Relaxed structures from a DFT study of P on O's site in HfO2 (P42/nmc)

They can include metastable forms and reference structures, such as a clean host or a free molecule. Learned potentials proposed many of the starting structures, and made any amorphous part.

A periodic cell (20 Hf, 39 O and 1 P atoms, charge +4, atomic moments summing to 0.7 μB), relaxed in DD-RSH-CAM with forces of up to 0.12 eV/Å left:
60
Lattice="3.5764 7.1528 -5.2019 3.5764 7.1528 5.2019 7.1528 -3.5764 -5.2019" pbc="T T T"
O 9.623 2.577 -7.913
O 8.026 4.557 -7.709
Hf 6.35 4.348 -6.466
Hf 9.797 4.572 -6.512
O 6.608 6.229 -5.728
O 6.239 2.55 -5.468
O 9.968 2.793 -5.449
O 9.847 6.298 -5.447
O 13.417 9.933 -5.325
O 8.081 4.395 -5.072
O 8.125 8.152 -5.119
O 4.546 4.491 -5.018
O 8.313 0.933 -4.786
O 11.469 8.171 -4.792
Hf 4.488 2.622 -3.977
Hf 7.972 6.262 -4.044
Hf 11.563 10.036 -4.006
Hf 8.092 2.763 -3.878
Hf 11.638 6.4 -3.865
Hf 8.106 9.755 -3.826
Hf 4.263 6.009 -3.664
Hf 8.155 -0.572 -3.511
O 6.174 6.029 -3.113
O 6.268 2.795 -2.914
O 9.808 6.092 -2.883
O 6.343 -0.945 -2.793
O 2.703 2.428 -2.813
O 9.902 2.83 -2.815
O 9.863 9.763 -2.824
O 4.811 0.9 -2.577
O 6.392 9.978 -2.642
O 7.952 4.483 -2.529
O 7.943 7.94 -2.493
O 4.3 4.387 -2.375
O 8.228 11.78 -2.417
O 4.483 8.005 -2.316
O 8.134 0.994 -2.188
O 11.567 7.741 -2.162
Hf 3.103 0.751 -1.661
Hf 6.193 4.473 -1.52
Hf 9.537 4.546 -1.408
Hf 9.699 7.966 -1.41
Hf 6.513 11.751 -1.302
Hf 2.557 4.625 -1.221
Hf 6.361 1 -1.132
Hf 6.152 8.145 -1.121
O 5.86 6.174 -0.496
O 6.258 2.836 -0.23
O 9.798 6.304 -0.241
O 6.224 10.006 -0.158
P 1.113 0.903 0.074
O 2.218 2.012 0.13
O 7.996 4.596 0.058
O 7.896 8.009 0.12
O 4.048 4.226 0.262
O 4.566 8.125 0.444
Hf 4.474 6.134 1.112
Hf 8.238 6.29 1.26
O 6.32 6.585 2.053
O 4.492 7.952 3.729

A periodic cell (20 Hf and 40 O atoms), relaxed in DD-RSH-CAM with forces of up to 0.14 eV/Å left:
60
Lattice="3.5764 7.1528 -5.2019 3.5764 7.1528 5.2019 7.1528 -3.5764 -5.2019" pbc="T T T"
O 9.822 2.696 -8.09
O 8.024 4.468 -7.484
Hf 6.24 4.476 -6.476
Hf 9.817 4.472 -6.502
O 6.278 2.678 -5.496
O 9.807 2.69 -5.489
O 6.236 6.267 -5.498
O 9.858 6.251 -5.479
O 13.449 9.821 -5.494
O 8.041 0.883 -4.884
O 4.483 4.455 -4.887
O 8.04 4.487 -4.883
O 8.058 8.037 -4.876
O 11.64 8.049 -4.885
Hf 8.027 -0.894 -3.872
Hf 4.451 2.677 -3.873
Hf 8.034 2.685 -3.903
Hf 11.604 6.25 -3.896
Hf 4.449 6.257 -3.91
Hf 8.033 6.258 -3.862
Hf 8.032 9.84 -3.899
Hf 11.601 9.825 -3.87
O 6.236 -0.909 -2.878
O 2.656 2.653 -2.892
O 6.248 2.71 -2.895
O 9.812 2.669 -2.89
O 6.233 6.233 -2.896
O 9.828 6.273 -2.881
O 9.811 9.819 -2.892
O 6.25 9.855 -2.892
O 4.468 0.912 -2.275
O 8.022 0.882 -2.281
O 4.44 4.458 -2.282
O 8.043 4.489 -2.28
O 4.463 8.05 -2.284
O 8.022 8.032 -2.275
O 11.616 8.052 -2.284
O 8.042 11.63 -2.286
Hf 2.666 0.902 -1.299
Hf 6.241 0.886 -1.272
Hf 2.665 4.478 -1.278
Hf 6.236 4.459 -1.309
Hf 9.819 4.462 -1.269
Hf 6.238 8.035 -1.274
Hf 9.819 8.039 -1.285
Hf 6.242 11.613 -1.293
O 2.694 2.686 -0.292
O 6.255 2.681 -0.292
O 6.292 6.244 -0.295
O 9.821 6.258 -0.281
O 6.248 9.828 -0.29
O 0.884 0.906 0.32
O 8.073 4.449 0.319
O 4.463 4.484 0.315
O 4.479 8.028 0.317
O 8.053 8.049 0.324
Hf 8.037 6.243 1.3
Hf 4.456 6.256 1.339
O 6.255 6.272 2.308
O 4.446 8.035 2.919
